Calculated properties

ordered Cd$_{0.8}$Hg$_{0.2}$S (P3m1), uniaxial [0001] strain of +0.8% by PBEsol → directionally averaged hole effective mass (harmonic mean) 0.251 mₑ, strain energy 0.278 meV/atom, uniaxial tensile stress (negative in compression) 0.529 GPa
ordered Mg$_{0.5}$Zn$_{0.5}$O (R3m), at a pressure of 2 GPa by PBE → directionally averaged hole effective mass (harmonic mean) 0.763 mₑ
YScInN3 (Imm2) by AM05 → directionally averaged hole effective mass (harmonic mean) 0.601 mₑ
chalcopyrite MgSiP2 (I-42d) by PBE+D3 → directionally averaged hole effective mass (harmonic mean) 0.331 mₑ
ordered Sn$_{0.5}$Ge$_{0.5}$S$_{0.25}$Se$_{0.75}$ (Pm), biaxially strained by +3% in the (001) plane by r²SCAN+rVV10 → directionally averaged hole effective mass (harmonic mean) 0.532 mₑ, strain energy 10.37 meV/atom, average of the two in-plane principal stresses (tension taken as positive) 2.058 GPa
2H-WS$_{2}$ (P6$_{3}$/mmc) by optB88-vdW → directionally averaged hole effective mass (harmonic mean) 0.689 mₑ, G$_{Hill}$ 39.85 GPa, E$_{Hill}$ 98.01 GPa, elastic constant C$_{11}$ 239.8 GPa, elastic constant C$_{12}$ 57.08 GPa [measured: WS2 (P63/mmc): Young's modulus 302.4 GPa (monolayer); WS2 (single-layer 2H, P63/mmc): hole mass 0.45 m_e (monolayer, doped, 85 K, ARPES)]
YGa$_{2}$Al$_{3}$N$_{6}$ (P3m1), biaxially strained by +1% in the (11-20) plane by GLLB-SC → directionally averaged hole effective mass (harmonic mean) 1.334 mₑ
TiMoN$_{2}$O$_{2}$ (C2/m), biaxially strained by +1% in the (010) plane by GLLB-SC (remark: doubtful) → directionally averaged hole effective mass (harmonic mean) 2.366 mₑ
Cd$_{2}$MgS$_{3}$ (P3m1), +3.6% (0001) biaxial strain, out-of-plane dimension fixed by PBEsol → directionally averaged hole effective mass (harmonic mean) 0.468 mₑ, strain energy 24.82 meV/atom, average of the two in-plane principal stresses (tension taken as positive) 4.319 GPa
HfS$_{2}$ (Fd-3m), biaxially strained by +2% in the (111) plane by PBE → directionally averaged hole effective mass (harmonic mean) 0.512 mₑ, strain energy 5.524 meV/atom, average of the two in-plane principal stresses (tension taken as positive) 1.932 GPa
Sc$_{6}$InN$_{7}$ (C2/m) by r²SCAN+rVV10 → directionally averaged hole effective mass (harmonic mean) 0.472 mₑ
MgSnTa$_{2}$O$_{8}$ (Amm2), biaxially strained by +0.5% in the (010) plane by r2SCAN → directionally averaged hole effective mass (harmonic mean) 1.487 mₑ
TaNO (C2/m) by PBEsol (remark: doubtful) → directionally averaged hole effective mass (harmonic mean) 1.058 mₑ
MnTiO$_{3}$-II, at a pressure of 4 GPa by PBEsol (remark: doubtful) → directionally averaged hole effective mass (harmonic mean) 4.208 mₑ
ordered Ge$_{1.5}$Si$_{1.5}$N$_{4}$ (R3) by PBE+D3 (remark: doubtful) → directionally averaged hole effective mass (harmonic mean) 1.472 mₑ
SnPbO$_{2}$ (Cmc2$_{1}$), biaxially strained by +3% in the (001) plane by rev-vdW-DF2 (remark: doubtful) → directionally averaged hole effective mass (harmonic mean) 1.856 mₑ
ordered Ge$_{0.125}$Si$_{0.875}$C (R3m), biaxially strained by -0.8% in the (0001) plane by GFN1-xTB (tight binding) → directionally averaged hole effective mass (harmonic mean) 1.151 mₑ
Ag4ClI3 (P3m1) by LDA → directionally averaged hole effective mass (harmonic mean) 0.567 mₑ
W3MoSe6Te2 (Pmm2) by LDA (remark: doubtful) → directionally averaged hole effective mass (harmonic mean) 1.039 mₑ
Sr$_{2}$ScTaO$_{6}$ (Amm2) by PBE (remark: doubtful) → directionally averaged hole effective mass (harmonic mean) 1.512 mₑ
h-BN (P63/mmc), +1.6% uniaxial strain along [1-100], other dimensions held by GFN1-xTB (tight binding) (remark: doubtful) → directionally averaged hole effective mass (harmonic mean) 1.270 mₑ
TlAlF$_{4}$ (I4/mcm), +1.5% (110) biaxial strain, out-of-plane dimension fixed by PBE (remark: doubtful) → directionally averaged hole effective mass (harmonic mean) 1.317 mₑ
KBiF4 (R-3m) by r2SCAN (remark: doubtful) → directionally averaged hole effective mass (harmonic mean) 4.543 mₑ
SrCaGaTaO6 (I-4) by r2SCAN (remark: doubtful) → directionally averaged hole effective mass (harmonic mean) 1.911 mₑ